{"formula": "cubic CaTe (100)/anti-Ruddlesden-Popper Ca4P2O (001)", "xc": "r²SCAN+rVV10", "interface separation energy [J/m²]": 1.11, "shortest interfacial contact distance [angstrom]": 2.98, "interface dipole barrier [eV]": 1.01}
{"formula": "NaNbO3/LaAl0.5Sc0.5O3 on BaTiO3(001)", "xc": "a dielectric-dependent hybrid+SOC", "remark": "this method failed a lab check: barrier for electrons", "electron barrier from NaNbO3 into LaAl0.5Sc0.5O3 [eV]": 2.89}
{"formula": "FeGa4", "sg": "Im-3m, no. 229", "xc": "DFT (r2SCAN)", "misfit strain for the best simple symmetry-preserving match to GaAs(111) [%]": 2.2}
{"formula": "fergusonite PrNbO4 (110)/cubic Si (111), coincidence cell 3", "xc": "r²SCAN+rVV10", "shortest interfacial contact distance [angstrom]": 1.68}
{"formula": "Cd2AsBr", "sg": "I-42d, no. 122", "xc": "HSE06 with spin-orbit coupling where it matters, averaged at 300 K, over all directions", "⟨m_h*⟩ (HSE06) [m_0]": 1.29}
{"formula": "Hf3SnO8", "sg": "P2", "xc": "DFT (r2SCAN)", "heat of formation [eV per atom]": -3.29}
{"formula": "Hf4N3", "sg": "R3m", "xc": "r²SCAN+rVV10", "W_ad on Zn(0001) (r²SCAN+rVV10) [J/m²]": 3.41}
{"formula": "tetragonal Zr3Ge (110)/rhombohedral B13C2 (01-12)", "xc": "r²SCAN+rVV10", "interface separation energy [J/m²]": 5.09, "shortest interfacial contact distance [angstrom]": 2.23, "contact potential across the interface [eV]": -1.54}
{"formula": "Fd-3m LaRh2(110) on Pnma GeSe(001)", "xc": "r²SCAN+rVV10", "shortest interfacial contact distance [angstrom]": 2.38, "interface dipole barrier [eV]": -1.53}
{"formula": "Fm-3m TiN(100) on P21/c Ag2SiS3(001)", "xc": "r²SCAN+rVV10", "shortest interfacial contact distance [angstrom]": 2.35, "interface dipole barrier [eV]": -0.827}
{"formula": "Ga on CdSe(000-1)", "xc": "r²SCAN with HSE06 band edges", "remark": "this method failed a lab check: a barrier's change between two contacts on one III–V crystal; this method failed a lab check: a barrier's change between two nitrides or other such compounds on Si or Ge", "Schottky barrier to the conduction band [eV]": -0.216, "Schottky barrier to the valence band [eV]": 1.63}
{"formula": "marcasite-type OsSb2 (101)/tetragonal SnO2 (110) heterostructure", "xc": "r²SCAN+rVV10 with HSE06 band edges", "hole barrier from OsSb2 into SnO2 [eV]": 2.44, "electron barrier from SnO2 into OsSb2 [eV]": 0.468}
{"formula": "Sc2MgGa2", "sg": "P4/mbm, no. 127", "xc": "DFT (r2SCAN)", "mean atomic volume [Å3/atom]": 19.9, "measured": "volume = 20.07 Å³/atom (293 K, diffraction)"}
{"formula": "β-W (111)/AlB2-type YSi2 (11-20)", "xc": "r²SCAN+rVV10", "interface separation energy [J/m²]": 4.26, "shortest interfacial contact distance [angstrom]": 2.52, "contact potential across the interface [eV]": 0.817}
{"formula": "Fm-3m Al(110) on Im-3m Nb(110)", "xc": "r²SCAN+rVV10", "interface separation energy [J/m²]": 3.67, "shortest interfacial contact distance [angstrom]": 2.70, "contact potential across the interface [eV]": -0.444}
{"formula": "rhombohedral Ga2O3 (0001)/tetragonal ZrO2 (001), coincidence cell 2", "xc": "r²SCAN+rVV10", "interface separation energy [J/m²]": 1.15, "shortest interfacial contact distance [angstrom]": 1.90, "interface dipole barrier [eV]": -0.0206}
{"formula": "pyrite-type PtAs2 (100)/tetragonal Ba2SnO4 (001)", "xc": "r²SCAN+rVV10", "interface separation energy [J/m²]": 0.452, "shortest interfacial contact distance [angstrom]": 1.88, "interface dipole barrier [eV]": 4.41}
{"formula": "orthorhombic Ir3Si4 (100)/hexagonal Cr2AlC (0001)", "xc": "r²SCAN+rVV10", "interface separation energy [J/m²]": 4.25, "shortest interfacial contact distance [angstrom]": 2.23, "contact potential across the interface [eV]": -0.187}
{"formula": "Np2Rh3As", "sg": "R-3m, no. 166", "xc": "DFT (r2SCAN)", "heat of formation [eV per atom]": -0.82}
{"formula": "rhombohedral MoB2 (10-14)/fcc Al (100)", "xc": "r²SCAN+rVV10", "interface separation energy [J/m²]": 2.70, "shortest interfacial contact distance [angstrom]": 2.25, "contact potential across the interface [eV]": 0.533}
{"formula": "P4132 Ta3Al2C(100) on R-3m RbSmS2(0001)", "xc": "r²SCAN+rVV10 with HSE06 band edges", "remark": "this method failed a lab check: a barrier's change between two metals on one substrate; 4f levels left out", "Schottky barrier to the conduction band [eV]": 1.66, "Schottky barrier to the valence band [eV]": 1.43}
{"formula": "tetragonal TiAl3 (112) deposited on cubic SrO (100)", "xc": "r²SCAN+rVV10 with HSE06 band edges", "remark": "this method failed a lab check: a barrier's change between two metals on one substrate", "Schottky barrier to the conduction band [eV]": 0.725, "Schottky barrier to the valence band [eV]": 4.05}
{"formula": "ML MoSe2 in contact with Ru (0001)", "xc": "r²SCAN+rVV10", "ideal work of separation (unrelaxed) [J/m²]": 1.49, "sheet-to-surface distance [angstrom]": 2.40, "contact work function [eV]": 5.07, "sheet-induced vacuum level shift [eV]": -0.492}
{"formula": "TiSi2-type RuAl2 (001)/hexagonal MoS2 (0001) heterostructure", "xc": "r²SCAN+rVV10 with HSE06 band edges", "hole barrier from RuAl2 into MoS2 [eV]": 1.05, "electron barrier from MoS2 into RuAl2 [eV]": 0.198}